DFT results

According to HSE06 hybrid DFT, ZnGaS2Cl (space group P2/m) (under 3 GPa) has a computed minimum direct band gap of 2.045 eV.
In the lab, unstrained AgAlTe2 (I-42d) shows a band gap of 2.35 eV. According to HSE06@PBE, chalcopyrite AgAlTe2 (lattice parameters set to AgGaTe2 values) has a computed minimum direct band gap of 2.000 eV.
According to HSE06 hybrid DFT, Sr2AlNbO6 (space group P4/mmm) has a computed minimum direct band gap of 2.407 eV.
According to HSE06@PBE, SnZnS2 (space group R3m) (+2.4% biaxial strain in the (0001) plane) has a computed minimum direct band gap of 1.314 eV.
According to r2SCAN meta-GGA, Ba2ScNbO6 (space group P4/mmm) (-3% biaxial strain in the (001) plane) has a computed minimum direct band gap of 1.003 eV.
According to GW (G0W0 from PBE), ScAl3O6 (space group P-3m1) (at 12 GPa) has a computed minimum direct band gap of 6.804 eV.
As measured, unstrained SnS2 (CdI2 type (C6), P-3m1) has a smallest direct gap of 2.88 eV (direct transition, optical absorption). At the GW (G0W0 from PBE) level, 2H-SnS2 (space group P-3m1) ((0001) biaxial strain, ε = -2.4%) shows a computed minimum direct band gap of 2.740 eV.
According to HSE06@PBE, HfSnO4 (space group Cmmm) (-0.5% uniaxial strain along [010]) has a computed minimum direct band gap of 3.921 eV.
At the DFT (PBE) level, half-Heusler TiPtSn (space group F-43m) (-1.5% biaxial strain in the (001) plane) shows a computed minimum direct band gap of 1.443 eV.
At the DFT (PBE) level, ScInAl2O6 (space group R3) (-1% biaxial strain in the (0001) plane) shows a computed minimum direct band gap of 3.738 eV.
At the r2SCAN meta-GGA level, AgBiO2 (space group C2/m) shows a computed minimum direct band gap of 2.195 eV.
According to GW (G0W0 from PBE), TiSnS4 (space group P3m1) ((0001) biaxial strain, ε = +1%) has a computed minimum direct band gap of 1.578 eV.
In experiments on SrHfO3 (Pnma), the band gap is 6.1 eV (film, spectroscopic ellipsometry). According to DFT (PBE), cubic SrHfO3 (under 4 GPa) has a computed minimum direct band gap of 4.079 eV.
As measured, BaSe (NaCl structure, Fm-3m) at ambient pressure has a smallest direct gap of 3.66 eV (2 K, at X). According to GW (G0W0 from LDA), rock-salt BaSe (under 1.5 GPa) has a computed minimum direct band gap of 3.203 eV.
At the HSE06@PBE level, LiAsO3 (space group R-3c) ((0001) biaxial strain, ε = +1.5%) shows a computed minimum direct band gap of 4.217 eV.
According to B3LYP, rhombohedral Sb2Te3 (space group R-3m) has a computed minimum direct band gap of 0.740 eV.